LiMnO2 (space group P2/c), Sn substituting for Mn, 1 in 8
functional: revPBE
remark: doubtful: it includes the strain energy of another functional's geometry
substitution energy E_sub: 2.66 eV

GeSi2 (space group P3m1, trigonal), As dopant on a Si site (As_{Si}) (next to 4 Si), 1 out of 16
functional: SCAN
remark: doubtful: the moment doesn't fit the electron count, so bands are partly filled on this k-mesh
total spin magnetic moment of the cell: 0.636 μB
max. atomic spin moment m_s: 0.031 μB

BaMg14Ga (space group Amm2, orthorhombic), Ag dopant on a Mg site (Ag_{Mg}) (site 1 of 7), 1 out of 28
functional: GGA-PBEsol
remark: doubtful: it includes the strain energy of another functional's geometry
substitution energy E_sub: -0.14 eV

NbSiAs, (100)-cut slab, ~10 Å thick
functional: GGA-PBE
density of states within about 0.2 eV of the Fermi energy: 0.411 states/eV per atom

SnGe7Se5S3 (space group Pm, monoclinic)
functional: rev-vdW-DF2
CBM effective mass: 0.25 m₀

YTaSe6 (space group Pm, monoclinic)
functional: PBE+D3(BJ)
average interlayer spacing: 9.549 Å

Sr2Cu3O4Br2 (space group I4/mmm, tetragonal), N dopant on an O site (N_{O}), N doping level: 25%
functional: optB86b-vdW
remark: doubtful
density of states within about 0.4 eV of the Fermi energy: 0.396 states/eV per atom
total spin magnetic moment of the cell: 0.000 μB
max. atomic spin moment m_s: 0.000 μB

Ru2GaP (space group P2_1, monoclinic), (001) surface plane, 9.7 Å thick film
functional: GGA-PBE
surface energy: 1.64 J/m²

Ga4AlPAs4 (space group I-4m2, tetragonal), (100) surface plane, 4.0 Å thick film
functional: HSE
VBM depth below vacuum: 5.78 eV

MgSc2Ga2 (space group P4/mbm, tetragonal), (100) surface plane, 7.2 Å thick film
functional: r²SCAN
remark: doubtful
density of states within about 0.2 eV of the Fermi energy: 0.846 states/eV per atom

In2GaAlP4 (space group Cm), neutral P vacancy (site 5 of 8), 32-atom cell, from the pure elements
functional: GGA-PBEsol
remark: doubtful
defect formation energy: 2.21 eV

PtNiGe2 (space group P2_1/m, monoclinic), (010) surface plane, 5.5 Å thick film
functional: GGA-PBE
work function φ: 4.62 eV

Cu2InAlO4 (space group P2/m, monoclinic), neutral In antisite on the Al site (In_{Al}), calculated in a cell of 32 atoms
functional: vdW-DF
theoretical largest gap near E_F: 0.724 eV
theoretical HOMO-LUMO gap: 0.724 eV

cassiterite (SnO2), (110) surface plane, 16.8 Å thick film
functional: HSE06@PBE
theoretical minimum vertical band gap: 2.299 eV
observed: bulk SnO2 (rutile, P42/mnm): band gap = 3.8 eV (powder, UV-vis-NIR diffuse reflectance)

WMo3N4 (space group P-3m1, trigonal), Nb dopant on a Mo site (Nb_{Mo}) (site 2 of 2), 1 out of 12
functional: rev-vdW-DF2
remark: doubtful: it includes the strain energy of another functional's geometry
substitution energy E_sub: -1.42 eV

NbWSe4 (space group Pm)
functional: GFN1-xTB (tight binding)
density of states within about 0.4 eV of the Fermi energy: 0.540 states/eV per atom

SrGeMoO6 (space group P312, trigonal), (11-20) surface plane, 7.7 Å thick film
functional: GGA-PBE
E_vac − E_CBM: 5.72 eV

Pb2ScNbO6 (space group Amm2, orthorhombic)
functional: GGA-PBEsol
a: 8.030 Å
cell length b: 5.792 Å
lattice parameter c: 5.894 Å

AgAlSb4O12 (space group P2/m, monoclinic), neutral interstitial F (F_{i}), 36-atom cell, chemical potentials of the pure elements
functional: PET-MAD-S 1.6 (machine-learned potential)
defect formation energy: -0.23 eV

wurtzite CdSe (space group P6_3mc, hexagonal), (11-20) surface plane, 8.6 Å thick film
functional: r²SCAN
E_vac − E_CBM: 4.14 eV
observed: CdSe (wurtzite, P63mc): electron affinity = 4.95 eV (300 K)

W (space group Im-3m)
functional: r²SCAN
ν (Hill average): 0.290
longitudinal acoustic velocity (polycrystalline average): 5.275 km/s
transverse elastic wave velocity in the polycrystal: 2.871 km/s
Debye temperature derived from elastic moduli: 379.1 K
observed: Poisson's ratio = 0.28 (bulk), longitudinal speed of sound = 5.18 km/s (ultrasonic), transverse speed of sound = 2890 m/s (298 K, annealed), Debye temperature = 310 K (bcc, mean value)

GeSiO4 (space group Cmmm, orthorhombic)
functional: r²SCAN
V/N: 8.5 Å^3/atom

In (space group I4/mmm)
functional: PET-MAD-S 1.6 (machine-learned potential)
V/N: 26.0 Å^3/atom
observed: volume = 26.02 Å³/atom (diffraction)

Si2CGe (space group R3m)
functional: GGA-PBEsol
theoretical bandgap energy: 0.00 eV

In5P4Sb (space group I-4, tetragonal), neutral interstitial Sb (Sb_{i}), calculated in a cell of 30 atoms
functional: GGA-PBEsol
greatest distance moved by any host atom: 1.535 Å

ZnSnCTe (space group I212121), under -1% of biaxial strain in the (001) plane ({001} on the underlying tetragonal axes)
functional: GGA-PBE
a: 5.321 Å
cell length b: 5.438 Å
lattice parameter c: 12.19 Å

TaNbAl6 (space group C2/m), (010) surface, 3.9 Å film
functional: GGA-PBE
density of states within about 0.2 eV of the Fermi energy: 0.913 states/eV per atom

SnSi4C5 (space group Imm2)
functional: GFN1-xTB (tight binding)
Γ-point frequency of the computational cell's topmost phonon branch: 871.1 1/cm

Ge5STe4 (space group Cm, monoclinic), (010) surface plane, 8.3 Å thick film
functional: HSE06@PBE
VBM depth below vacuum: 5.06 eV

FeB-type HfSi (space group Pnma), (100) surface, 17.2 Å film
functional: GGA-PBEsol
remark: doubtful: it includes the strain energy of another functional's geometry
surface energy: 2.76 J/m²

ZrTiSi4 (space group P21/m)
functional: GGA-PBE
density of states within about 0.4 eV of the Fermi energy: 0.278 states/eV per atom

Ge4Si (space group C2/m), (001) surface, 11.0 Å film, hydrogen-capped
functional: GGA-PBE
theoretical minimum vertical band gap: 1.182 eV
observed: Si0.2Ge0.8 (hexagonal (lonsdaleite, 2H) random alloy, P63/mmc): band gap = 0.57 eV (nanostructure, 4 K, photoluminescence)